Calculated properties

Hf1 Mo1 P2 in Imm2 / DFT (PBE) / mean atomic volume 16.2 A^3/atom
Cu1 P1 Sr1 in P6_3/mmc / PW91 / near-Fermi-level density of states (DOS, window half-width ≈ 0.4 eV) 0.126 states/eV per atom
Cd1 In1 O4 Sc1 in R3m, (11-20) surface plane, thickness t = 8.5 Å / r²SCAN+D3(BJ) / ionization potential (IP) 5.65 eV
rutile-type ZrO2 in P4_2/mnm, (001) surface plane, thickness t = 8.1 Å / DFT (PBEsol) / electron affinity 2.17 eV; vs experimental value: ZrO2 (phase not stated): electron affinity = 2.5 eV
Ca2 In2 O5 in Ima2, substitutional germanium on the indium site (4-fold site), 1 out of 8 / DFT (PBEsol) (remark: doubtful: it includes the strain energy of another functional's geometry) / substitution energy 0.23 eV
Rh in Fm-3m, (110) surface, 5.3 Å film / DFT (PBE) / near-Fermi-level density of states (DOS, window half-width ≈ 0.2 eV) 2.318 states/eV per atom
ZrSSe in P3m1, sheet, 3 layers / SCAN (remark: doubtful) / ionization potential (IP) 6.15 eV
Ga1 Ni2 Sb1 in Pmn2_1, (100) surface plane, thickness t = 5.4 Å / DFT (PBEsol) / surface energy 1.40 J/m^2
Ga3 P1 Sb2 in Imm2 / DFT (PBE) / formation energy from the elements -0.21 eV per atom
In3Ag in I4/mmm / SevenNet-0 (machine-learned potential) (remark: doubtful: the cell and its end members may not have kept one structure) / alloy formation energy referenced to the I4/mmm phases of indium and silver 44.99 meV/atom
ordered TiGa0.5Al0.5 in Pmmm / DFT (PBE) (remark: doubtful: it includes the strain energy of another functional's geometry) / formation energy from the elements -0.42 eV per atom
Bi1 Sb1 Se4 Sn1, 2D sheet / DFT (PBEsol) / a-axis lattice constant 4.068 Å / mean nearest-neighbor separation 2.829 Å / thickness excluding van der Waals radii 10.63 Å / average distance d_avg from Sn to the 3 nearest atoms 2.753 Å
Al1 N4 Sc2 Y1 in P2, neutral antisite aluminum on the yttrium sublattice (site 2 of 2), 32-atom supercell, elemental reference states / PET-OMat-S (machine-learned potential) / defect formation enthalpy ΔH_f 1.75 eV
C11b WSi2 / DFT (LDA) / a-axis lattice constant 3.185 Å / unit-cell edge length c 7.772 Å; vs experimental value: a = 3.211 Å
Fe1 Ge4 Mn1, (100)-cut slab, t ≈ 9 Å, outermost Ge atoms replaced with Pb / DFT (PBE) / near-Fermi-level density of states (DOS, window half-width ≈ 0.2 eV) 0.764 states/eV per atom / spin polarisation of the electronic states near the Fermi level -27.65 % / maximum local spin moment 2.610 Bohr magnetons
Fe, (111)-cut slab, t ≈ 8 Å, outermost Fe atoms replaced with Ag / DFT (PBE) / mean nearest-neighbor separation 2.454 Å / thickness excluding van der Waals radii 8.114 Å / nearest-neighbour separation between a substitutional atom and the host film 2.654 Å